Calculated properties

When a thin (001)-oriented layer of Cr1 O2 (about 7 Å thick, with Se for the outermost O) is calculated with r²SCAN+rVV10, the calculated band gap is 0.00 eV.

When fluorite CdF2 is calculated with PBEsol, the volume is 13.1 Å³ per atom. Experiment gives it a volume of 13.03 Å³/atom (diffraction).

When Pb substituting for Ga (site 2 of 3) in Ga3AlO6 (Cm) (1 in 9) is calculated with PET-OMat-S (machine-learned potential), the substitution energy is 4.06 eV.

When the (010) surface of Al3NPSb (Cm) (5.4 Å film) is calculated with r²SCAN+D3(BJ), the calculated smallest direct gap is 0.787 eV.

When Al1 As1 In1 P1 (P3m1, #156) is calculated with HSE06@PBE, the calculated band gap is 1.44 eV.

When InGaCuO4 (R3m) is calculated with PBEsol (remark: doubtful), the density of states within about 0.4 eV of the Fermi level is 0.285 states/eV per atom and the spin polarisation near the Fermi level is -56.81 %.

We ran MACE-MPA-0 (machine-learned potential) on Th2S3-type Ti2O3 and found that its volume is 9.1 Å³ per atom. Experimentally, Ti2O3 (R-3c) has a volume of 10.53 Å³/atom (diffraction).

We ran RPBE on Hf1 Si4 Ti1 (Amm2, #38) (remark: doubtful: it includes the strain energy of another functional's geometry) and found that its formation energy is -0.52 eV per atom.

We ran revPBE on the neutral Ti vacancy in Cr1 S4 Ti1 (Cmmm, #65) (24-atom cell) and found that its density of states within about 0.4 eV of the Fermi level is 0.600 states/eV per atom, its spin polarisation near the Fermi level is 52.01 %, its net spin moment of the cell is 5.17 μB and its largest spin moment on one atom is 2.117 μB.

When a sheet of BiSbSeTe2 (C2/m) (2 layers) is calculated with rev-vdW-DF2, the ionization energy is 5.11 eV.

We ran LAK on the (010) facet of Ba1 C1 Cl1 N1 S1 (P21/m, #11) (7.0 Å film) and found that its electron affinity is 1.29 eV.

We ran PBE+D3(BJ) on S1 Sb2 Se1 Te1 (P21/m, #11) and found that its lattice constant a is 7.017 Å, its lattice constant b is 4.056 Å, its lattice constant c is 10.04 Å, its density is 5.798 g/cm³, its mean distance to the nearest neighbour is 2.766 Å and its β of the conventional cell is 104.9 °.

We ran r2SCAN on the (100) facet of Ge2 Mo1 Si4 W2 (Fmm2, #42) (6.9 Å film) and found that its density of states within about 0.2 eV of the Fermi level is 0.692 states/eV per atom.

When a sheet of GeSb2Se2Te2 (R3m) (2 layers) is calculated with HSE06 (remark: doubtful: the gap is so narrow that the bands may be crossed or inverted), the calculated band gap is 0.12 eV.

We ran PBEsol on the (11-20) facet of Ge2 Si3 Sn1 (P3m1, #156) (4.0 Å film, hydrogen-capped) and found that its distance between the film's outermost nuclei other than H is 2.174 Å and its shortest distance between two atoms other than H is 2.343 Å.

When Al2 B1 Ga1 P4 (Pm, #6) is calculated with PBE, the formation energy is -0.37 eV per atom.

We ran r2SCAN on a thin (001)-oriented layer of Mn1 Te2 (about 8 Å thick, with Sn for the outermost Mn) and found that its density of states within about 0.2 eV of the Fermi level is 0.412 states/eV per atom, its spin polarisation near the Fermi level is 22.95 % and its largest spin moment on one atom is 3.505 μB.

We ran PBEsol on the (110) surface of AlSb (F-43m) (17.4 Å film) and found that its ionization energy is 4.85 eV. Measurements on the (110) surface of AlSb (F-43m) find an ionisation energy of 5.22 eV (single crystal, (110) face, 2e+17 carriers per cm³, 300 K, p-type, photoemission threshold).

When a thin (111)-oriented layer of Cu (about 8 Å thick, with Au for the outermost Cu) is calculated with PBE, the density of states within about 0.2 eV of the Fermi level is 0.281 states/eV per atom.

We ran MACE-MPA-0 (machine-learned potential) on Ga5P4Sb (Imm2) and found that its lowest optical phonon at the zone centre (negative if imaginary) is 62.57 cm⁻¹.

We ran PBE on Hf2 O12 Sr4 Ti1 Zr1 (P4/m, #83) and found that its volume is 13.6 Å³ per atom.

When the (10-10) surface of sudburyite (PdSb) (P63/mmc) (7.0 Å film) is calculated with PBE, the calculated band gap is 0.00 eV. When bulk PdSb (B8_1, P63/mmc) is measured, the band gap is 0 eV (a metal, no gap).

When LiNbO3-type MnSnO3 is calculated with PBE+U (remark: not the ground state), the magnetic moment is 1.00 μB per atom.

When N substituting for O (site 2 of 4) in YTaO4 (P21) (1 in 16) is calculated with PBE, the net spin moment of the cell is 1 μB and the largest spin moment on one atom is 0.521 μB.

We ran PBEsol on Cu3 La1 Ni2 (Cmmm, #65) and found that its density of states within about 0.4 eV of the Fermi level is 0.477 states/eV per atom and its energy of mixing from LaNi5 and LaCu5 in the P6/mmm structure is -35.16 meV/atom.

We ran PBEsol on Ga1 In2 Sb3 (P3m1, #156) and found that its volume is 32.6 Å³ per atom.

We ran PBE on Nb1 O5 Ta1 (Pmc21, #26) and found that its volume is 17.9 Å³ per atom.

When the (001) facet of Ge1 O4 Ti1 (I41/a, #88) (5.1 Å film) is calculated with PBEsol, the ionization energy is 7.49 eV.

When a neutral S-on-Se antisite (site 2 of 2) in S3 Se2 Zn5 (Cm, #8) (30-atom cell) is calculated with HSE06@PBE, the calculated widest gap near the Fermi level is 2.438 eV and the calculated gap between filled and empty levels is 2.438 eV.

We ran LDA on a Ti-for-Hf substitution in C1 Hf1 Zr1 (Pmn21, #31) (1 in 8) and found that its substitution energy is 0.17 eV.

When the (010) facet of Ge1 Si5 W3 (Fmm2, #42) (6.9 Å film) is calculated with PBE, the mean distance to the nearest neighbour is 2.532 Å, the distance between the film's outermost nuclei is 4.816 Å and the shortest distance between two atoms is 2.511 Å.

We ran PBEsol on the (100) facet of Cs2 F1 N1 (Imm2, #44) (7.4 Å film) and found that its mean distance to the nearest neighbour is 2.549 Å, its distance between the film's outermost nuclei is 5.281 Å and its shortest distance between two atoms is 2.301 Å.